{"formula": "Ni3AgSn2Bi", "sg": "#8", "xc": "PBEsol", "heat of formation [eV atom⁻¹]": -0.07}
{"formula": "palladium(II) selenide", "sg": "#194", "xc": "BEEF-vdW", "cell volume per atom [Å³ per atom]": 19.3, "observed": "PdSe (P42/mbc): volume = 19.50 Å³/atom (153 K, diffraction)"}
{"formula": "Sr2Hg2InGa5", "sg": "C2", "xc": "r2SCAN", "cell volume per atom [Å³ per atom]": 23.2}
{"formula": "ScNbO4", "sg": "Cmmm", "case": "+0.8% uniaxial strain along [100]", "xc": "PBEsol", "unit-cell parameter a [Å]": 6.701, "b [Å]": 6.836, "c [Å]": 3.102, "density [g cm⁻³]": 4.718, "avg. NN distance rNN [Å]": 1.997, "minimum first-shell coordination distance d_min of O [Å]": 1.959}